DFT results

| Crystal | Space group | Functional | Volume [Å³/atom] | measured |
|---|---|---|---|---|
| KCuFeCl5 | C2/c | r²SCAN+U+rVV10 | 24 | - |
| NbCoCuAl | F-43m | DFT-r2SCAN | 13 | - |
| orthorhombic ScRu$_{4}$Ga$_{3}$ | Pmmm | DFT-r2SCAN | 14 | - |
| La2MnPd9 | P4/mmm | DFT-r2SCAN | 17 | - |
| monoclinic KPb$_{2}$YI$_{8}$ | P2/m | r²SCAN+rVV10 | 44 | - |
| orthorhombic Fe$_{2}$Pd$_{6}$Ga | Fmmm | DFT-r2SCAN | 14 | - |
| triclinic C$_{14}$H$_{20}$MnN$_{2}$O$_{10}$ | P$\bar{1}$ | r²SCAN+rVV10 | 9 | volume 9.37 Å³/atom (295 K, diffraction) |
| monoclinic HfNbCoSi$_{2}$ | C2/m | DFT-r2SCAN | 15 | - |
| tetragonal Ta$_{2}$NiRu$_{5}$B$_{2}$ | P4/mbm | DFT-r2SCAN | 13 | - |
| hexagonal BaCuP | P$\bar{6}$m2 | DFT-r2SCAN | 23 | - |
| Ba6AgAu2 | Pnnm | DFT-r2SCAN | 50 | - |
| Fe3Ga4 | C2/m | DFT-r2SCAN | 14 | volume 13.88 Å³/atom (diffraction) |
| monoclinic CoRuSe$_{4}$ | P2$_{1}$/c | DFT-r2SCAN | 17 | - |
| CaCoSi4O10 | Ccce | r²SCAN+U | 13 | - |
| monoclinic CaIn$_{2}$I$_{8}$ | C2/m | r²SCAN+rVV10 | 43 | - |
| monoclinic RbLiBeI$_{4}$ | P2$_{1}$/m | r²SCAN+rVV10 | 36 | - |
| orthorhombic Cu$_{2}$InS$_{3}$ | Fdd2 | DFT-r2SCAN | 20 | - |
| orthorhombic Y$_{2}$Pt$_{3}$Zn$_{5}$ | Cmc2$_{1}$ | DFT-r2SCAN | 18 | - |
| InCrSeF2 | P4/mmm | DFT-r2SCAN | 18 | - |
| Cr2Fe21B6 | Fm-3m | DFT-r2SCAN | 10 | - |
| monoclinic ScPSe$_{4}$ | C2/m | r²SCAN+rVV10 | 26 | - |
| monoclinic C$_{4}$H$_{10}$Cl$_{4}$S$_{2}$Te | P2$_{1}$ | r²SCAN+rVV10 | 14 | volume 14.54 Å³/atom (120 K, diffraction) |
| tetragonal Zr$_{5}$Co$_{2}$Pt | I4/mcm | DFT-r2SCAN | 18 | - |
| CsTlPuSe3 | P21/m | r²SCAN+rVV10 | 33 | - |
| Ca2YScSe4 | P2/m | DFT-r2SCAN | 24 | - |
| rhombohedral FeSb$_{3}$(PO$_{4}$)$_{6}$ | R3 | r²SCAN+U | 13 | - |
| monoclinic Ta$_{2}$PtSe$_{2}$S$_{4}$ | C2/m | r²SCAN+rVV10 | 20 | - |
| CsNaB2Br8 | P-3 | r²SCAN+rVV10 | 29 | - |
| rhombohedral Y$_{8}$Ge$_{3}$TeSe$_{4}$ | R$\bar{3}$m | r²SCAN+rVV10 | 25 | - |
| tetragonal LaCoPdSb$_{2}$ | P4/nmm | DFT-r2SCAN | 21 | - |
| Na3CrNp2N6 | C2/m | DFT-r2SCAN | 13 | - |
| rhombohedral RbReCl$_{6}$ | R$\bar{3}$ | r²SCAN+rVV10 | 26 | - |